Calculated properties

Al2 Ca5 N8 Si2 (space group Pbcn)
functional: DFT-HSE06
calculated Eg^dir: 4.01 eV

Ba1 O3 (space group Aea2)
functional: DFT-HSE06
calculated Eg^dir: 4.49 eV
calculated SOC-corrected band gap: 4.49 eV

Ca1 F6 Sn1 (space group Fm3̄m)
functional: DFT-HSE06
calculated Eg^dir: 8.13 eV
calculated SOC-corrected band gap: 8.12 eV

thortveitite-type magnesium diarsenate
functional: DFT-HSE06
calculated Eg^dir: 5.52 eV
calculated SOC-corrected band gap: 5.52 eV

Cu2 S2 Si1 Te2 Zn1 (space group Fmm2)
functional: DFT-HSE06
calculated Eg^dir: 0.97 eV
calculated SOC-corrected band gap: 0.96 eV

As7 Hg8 Mo1 P8 (space group P1)
functional: DFT-HSE06
calculated Eg^dir: 0.43 eV

Ruddlesden-Popper distrontium titanate
functional: DFT-HSE06
calculated Eg^dir: 3.71 eV
calculated SOC-corrected band gap: 3.54 eV
measured: band gap 3.52 eV (powder, 295 K, diffuse reflectance)

Ba3 O9 Pb1 Ta2 (space group P3̄m1)
functional: DFT-HSE06
calculated Eg^dir: 3.78 eV